DFT results

At the PBEsol+DMFT level, C₁₂H₁₂Br₄CuN₂ (P1̄, no. 2) (P = 8 GPa) shows a maximum long-time d-shell magnetic moment in the paramagnetic phase of 0.164 Bohr magnetons, a largest equal-time local magnetic moment of any d shell of 0.542 Bohr magnetons and an effective mass enhancement of 1.229.
According to r2SCAN, Ir4Zn3In3 (P2/m) has a D_calc of 12.34 g/cm^3, an average nearest-neighbor distance of 2.611 Å, a lattice parameter a of 5.319 Å, a b of 4.340 Å, a unit cell dimension c of 7.635 Å and a conventional unit cell angle β of 91.78 degrees.
According to LDA, Li₄Cl₂IBr (I4̄, no. 82) has a heat of formation of -1.84 eV/atom.
At the r2SCAN level, SnPb₄S₄Te (I4mm, no. 107) shows a heat of formation of -0.55 eV/atom.
At the GW (G₀W₀@HSE06) level, Ag2HgGeS4 (I-42m) shows a calculated minimum direct energy gap of 1.416 eV.
At the PBEsol level, Zr₂Te (Cmcm, no. 63) (under biaxial strain of -1.5% in the (010) plane) shows a N(E) within ~0.2 eV of EF of 0.698 states/eV per atom, an E_strain of 5.524 meV atom⁻¹ and a direction-averaged in-plane stress σip (positive for tension) of -2.839 GPa.
At the PBEsol level, Pb3Sn2CdS6 (C2/m) shows a D_calc of 6.701 g/cm^3, an average nearest-neighbor distance of 2.808 Å, a lattice parameter a of 17.77 Å, a b of 4.089 Å, a unit cell dimension c of 8.178 Å and a conventional unit cell angle β of 103.9 degrees.
At the rVV10 level, carbon disulfide (P4₂/mnm, no. 136) (P = 1.5 GPa) shows an enthalpy difference with respect to the Pnma structure of 19.31 meV atom⁻¹.
At the optPBE-vdW level, Pt₂Co (I4₁/amd, no. 141) (ferromagnetic configuration) shows a net spin moment of 0.83 μB/atom.
At the r2SCAN level, niobium diboride (R3̄m, no. 166) shows a D_calc of 6.423 g/cm^3, an average nearest-neighbor distance of 1.962 Å, a lattice parameter a of 3.056 Å, a unit cell dimension c of 21.96 Å and a mean bond length between the Nb site and its 10 nearest neighbours of 2.422 Å. In the lab, NbB2 (hexagonal, P6/mmm) shows a density of 6.8 g/cm³ (298 K).
At the PBEsol level, tetragonal chromium monoboride (P = 10 GPa) shows a N(E) within ~0.2 eV of EF of 0.503 states/eV per atom.
At the r2SCAN level, InCdZnNaS₄ (P1, no. 1) (ordered P1 structure with 60% unlike-atom pairs) shows a heat of formation of -0.91 eV/atom.
At the PBEsol level, Ni₅PtCo₄ (C2/m, no. 12) shows an atomic volume of 10.9 Å³/atom.
According to PBEsol+DMFT, Ag₂MnMgCs₂S₄ (C222, no. 21) has a maximum long-time d-shell magnetic moment in the paramagnetic phase of 4.763 Bohr magnetons and a largest equal-time local magnetic moment of any d shell of 4.788 Bohr magnetons.
At the TASK level, calcium thioaluminate (I422, no. 97) (uniaxial [100] strain of +1.6%, laterally clamped) (remark: doubtful) shows a hole effective mass mh* harmonically averaged over directions of 1.180 m_e.
According to HSE12s, Pu2O2S (P-3m1) (+2.4% uniaxial strain along [0001], other dimensions held) has a maximum spin magnetic moment on a single atom of 4.460 Bohr magnetons, an E_strain of 5.800 meV atom⁻¹ and an axial stress under uniaxial loading (tensile positive) of 4.087 GPa.
At the MACE-MPA-0 (machine-learned potential) level, LaRhSi2 (Cmcm) (+1% uniaxial strain along [010]) shows an E_strain of 0.782 meV atom⁻¹ and an axial stress under uniaxial loading (tensile positive) of 1.296 GPa.
According to PBEsol, Yb4Bi2O (I4/mmm) has a bulk modulus B0 of 56 GPa.
According to HSE06, ZrCaSiGeO₇ (P1, no. 1) has an atomic volume of 13.0 Å³/atom.
At the PBEsol+DMFT level, MnLi₂SiSe₄ (I4̄2m, no. 121) ((001) biaxial strain, ε∥ = +2.25%, ε⊥ = 0) shows a maximum long-time d-shell magnetic moment in the paramagnetic phase of 4.847 Bohr magnetons and a largest equal-time local magnetic moment of any d shell of 4.863 Bohr magnetons.
According to HSE06, AgScO₂ (P6₃/mmc, no. 194) (fixed LuAgO₂ cell) has a stiffness matrix element C33 of 222.9 GPa, a stiffness matrix element C44 of 23.50 GPa, a Hill-averaged Poisson ratio of 0.270, a longitudinal sound velocity vl (polycrystalline) of 5.162 km s⁻¹, a polycrystalline transverse sound velocity of 2.896 km s⁻¹ and a Debye temperature ΘD from the average sound velocity of 381.5 K.
According to SevenNet-0 (machine-learned potential), Al₇Ir₅ (P3m1, no. 156) (remark: without LO-TO splitting) has a highest-frequency Γ mode without LO–TO splitting of 528 cm⁻¹.
According to OFR2, L10 iron platinum (P = 4 GPa) has a net spin moment of 1.63 μB/atom. Measurements on FePt (P4/mmm) at ambient pressure find a net moment of 1.7 μB/atom.
At the PBEsol level, Tl₂NaKCl₈ (I4̄, no. 82) (-2% [100] uniaxial strain) (remark: doubtful) shows a hole effective mass mh* harmonically averaged over directions of 2.024 m_e.